Benchmark for shandite-type Ni3Sn2S2 (R-3m)

Lattice constant a: calculated: PBE 5.555 Å; PBEsol 5.421 Å | measured: 5.459 Å (diffraction)
Density: calculated: r2SCANh 7.02 g/cm³; r²SCAN 6.95 g/cm³; r2SCAN+rVV10 7.08 g/cm³; PBEsol 7.168 g/cm³; PBE 6.736 g/cm³ | measured: 6.97 g/cm³ (rhombohedral, calculated from X-ray cell)
Volume: calculated: PBEsol 15.8 Å³/atom; r2SCANh 16.13 Å³/atom; MACE-MPA-0 (machine-learned potential) 16.43 Å³/atom; PW91 16.93 Å³/atom; SevenNet-l3i5 (machine-learned potential) 16.89 Å³/atom; LDA 15.34 Å³/atom; PBE 16.82 Å³/atom; PET-MAD-S 1.6 (machine-learned potential) 16.4 Å³/atom; rev-vdW-DF2 17.07 Å³/atom; vdW-DF2 19.88 Å³/atom; PET-OMat-S (machine-learned potential) 16.64 Å³/atom; r²SCAN 16.29 Å³/atom; r2SCAN+rVV10 16.01 Å³/atom | measured: 16.19 Å³/atom (diffraction); 16.25 Å³/atom (diffraction)
Resistivity at 300 K: calculated: PBEsol 42.67 μΩ cm; r²SCAN 36 μΩ cm; PBEsol + spin-orbit coupling 43 μΩ cm | measured: 40 μΩ cm (polycrystal, 98% dense, 300 K, Linseis LSR3-800)
Lattice constant c: calculated: PBEsol 13.03 Å; PBE 13.22 Å | measured: 13.188 Å; 13.192 Å (shandite, rhombohedral, 293 K, hexagonal setting, powder XRD); 13.169 Å (diffraction)
Band gap: calculated: LDA+SOC 0.00 eV; HSE06 0.00 eV; r2SCANh 0.00 eV; PBEsol 0.00 eV; RPBE 0.00 eV; HSE06 with spin-orbit coupling 0.00 eV; HSEsol 0.00 eV; vdW-DF2 0.00 eV; LAK 0.00 eV; PW91 0.00 eV; rev-vdW-DF2 0.00 eV; r²SCAN 0.00 eV; PBE 0.00 eV; LDA 0.00 eV | measured: 0 eV (metallic, no gap)